{"formula": "InYCu4", "sg": "F-43m", "xc": "HSE06 hybrid DFT", "remark": "without LO-TO splitting", "ω_max(Γ) [1/cm]": 252}
{"formula": "Zr2VC3", "sg": "P4/mmm", "xc": "GGA-PBEsol", "remark": "without LO-TO splitting", "ω_max(Γ) [1/cm]": 762}
{"formula": "W4Nb3", "sg": "I4/mmm", "xc": "r2SCAN meta-GGA", "remark": "without LO-TO splitting", "ω_max(Γ) [1/cm]": 265}
{"formula": "CaGe3S4", "sg": "Pm", "case": "-2.4% (010) biaxial strain", "xc": "r²SCAN+rVV10", "remark": "doubtful: this method may have relaxed the cell to another structure than the given one; without LO-TO splitting", "ω_max(Γ) [1/cm]": 366}
{"formula": "hcp hafnium", "sg": "P63/mmc", "case": "-0.5% (10-10) biaxial strain", "xc": "HSEsol", "remark": "without LO-TO splitting", "ω_max(Γ) [1/cm]": 97}
{"formula": "CdGa4P4Se", "sg": "R3m", "case": "-0.5% axial strain in the [0001] direction", "xc": "GGA-PBEsol", "remark": "without LO-TO splitting", "ω_max(Γ) [1/cm]": 369}
{"formula": "In3AlPAs3", "sg": "R3m", "case": "-1.5% axial strain in the [1-100] direction", "xc": "r2SCAN meta-GGA", "remark": "without LO-TO splitting", "ω_max(Γ) [1/cm]": 365}
{"formula": "KLiPdF6", "sg": "P312", "case": "lattice parameters set to RbLiPdF6 values", "xc": "r2SCAN meta-GGA", "remark": "without LO-TO splitting", "ω_max(Γ) [1/cm]": 602}
{"formula": "LaScNb2O8", "sg": "I-4", "xc": "SevenNet-0+D3(BJ) (machine-learned potential)", "remark": "without LO-TO splitting", "ω_max(Γ) [1/cm]": 771}
{"formula": "Ga4PAs2Sb", "sg": "Pmm2", "xc": "r2SCAN meta-GGA", "remark": "without LO-TO splitting", "ω_max(Γ) [1/cm]": 354}
{"formula": "Ba2TiMnSe6", "sg": "P-3m1", "case": "+0.75% (0001) biaxial strain", "xc": "SevenNet-l3i5 (machine-learned potential)", "remark": "not the ground state; without LO-TO splitting", "ω_max(Γ) [1/cm]": 262}
{"formula": "TiAgB", "sg": "Cmcm", "case": "-2.4% biaxial strain in the (100) plane", "xc": "r2SCAN meta-GGA", "remark": "without LO-TO splitting", "ω_max(Γ) [1/cm]": 925}
{"formula": "La2Ga2AlAs5", "sg": "I-4m2", "xc": "GGA-PBEsol", "remark": "without LO-TO splitting", "ω_max(Γ) [1/cm]": 325}
{"formula": "Zn2SnSiAs4", "sg": "I-42m", "xc": "PET-OMAD-S (machine-learned potential)", "remark": "without LO-TO splitting", "ω_max(Γ) [1/cm]": 397}
{"formula": "SnSiGe2", "sg": "P3m1", "case": "+4.5% axial strain in the [1-100] direction", "xc": "PET-OMat-S (machine-learned potential)", "remark": "without LO-TO splitting", "ω_max(Γ) [1/cm]": 366}
{"formula": "Mg2GeO4", "sg": "I-42m", "experimental value": "Mg2GeO4 (Fd-3m): highest zone-centre phonon 777 cm⁻¹ (powder, Raman)", "xc": "GGA-PBEsol", "remark": "without LO-TO splitting", "ω_max(Γ) [1/cm]": 736}
{"formula": "HfZrMoIr", "sg": "F-43m", "xc": "HSE06 hybrid DFT", "remark": "without LO-TO splitting", "ω_max(Γ) [1/cm]": 200}
{"formula": "HfTiSn", "sg": "I4mm", "xc": "GGA-PBEsol", "remark": "without LO-TO splitting", "ω_max(Γ) [1/cm]": 233}
{"formula": "RbScGeCl6", "sg": "P312", "case": "-2.25% (10-10) biaxial strain", "xc": "r2SCAN meta-GGA", "remark": "without LO-TO splitting", "ω_max(Γ) [1/cm]": 307}
{"formula": "Cu2InGaS4", "sg": "I-4", "case": "-1.5% axial strain in the [110] direction", "xc": "GGA-PBEsol", "remark": "without LO-TO splitting", "ω_max(Γ) [1/cm]": 343}
{"formula": "dicobalt carbide", "sg": "Pnnm", "case": "(001) biaxial strain, ε_∥ = -2.25%, ε_⊥ = 0", "xc": "PET-OMat-S (machine-learned potential)", "remark": "without LO-TO splitting", "ω_max(Γ) [1/cm]": 724}
{"formula": "Ti3Pt3Ge2C", "sg": "I-4m2", "xc": "r2SCAN meta-GGA", "remark": "without LO-TO splitting", "ω_max(Γ) [1/cm]": 332}
{"formula": "Nb3Co2Al3", "sg": "P-62m", "case": "lattice parameters set to Nb3Co2In3 values", "xc": "GGA-PBEsol", "remark": "without LO-TO splitting", "ω_max(Γ) [1/cm]": 257}
{"formula": "MgAg2SiTe4", "sg": "I-42m", "case": "(100) biaxial strain, ε_∥ = -3%, ε_⊥ = 0", "xc": "r2SCAN meta-GGA", "remark": "without LO-TO splitting", "ω_max(Γ) [1/cm]": 368}
{"formula": "Hg4MgS4Te", "sg": "Imm2", "xc": "r2SCAN meta-GGA", "remark": "without LO-TO splitting", "ω_max(Γ) [1/cm]": 340}
{"formula": "bismuth tetratitanate", "sg": "C2/m", "case": "(001) biaxial strain, ε_∥ = +2%, ε_⊥ = 0", "xc": "PET-OMat-S (machine-learned potential)", "remark": "without LO-TO splitting", "ω_max(Γ) [1/cm]": 828}
{"formula": "AgIr7", "sg": "P4/mmm", "case": "-1.5% (110) biaxial strain", "xc": "optPBE-vdW", "remark": "without LO-TO splitting", "ω_max(Γ) [1/cm]": 205}
{"formula": "wurtzite CdS", "sg": "P63mc", "experimental value": "CdS (F-43m): highest zone-centre phonon 246 cm⁻¹ (film, 4.1 nm, 100 K, in situ resonant Raman)", "xc": "AM05", "remark": "without LO-TO splitting", "ω_max(Γ) [1/cm]": 292}
{"formula": "InSbGeSe4", "sg": "R3m", "xc": "rVV10", "remark": "without LO-TO splitting", "ω_max(Γ) [1/cm]": 194}
{"formula": "Y3PS2", "sg": "Immm", "xc": "HSE06 hybrid DFT", "remark": "without LO-TO splitting", "ω_max(Γ) [1/cm]": 328}
{"formula": "rock-salt GaAs", "sg": "Fm-3m", "experimental value": "GaAs (F-43m): highest zone-centre phonon 269 cm⁻¹ (far-infrared ellipsometry)", "xc": "GGA-PBEsol", "remark": "without LO-TO splitting", "ω_max(Γ) [1/cm]": 127}
{"formula": "In5GaP6", "sg": "P3m1", "xc": "r2SCAN meta-GGA", "remark": "without LO-TO splitting", "ω_max(Γ) [1/cm]": 362}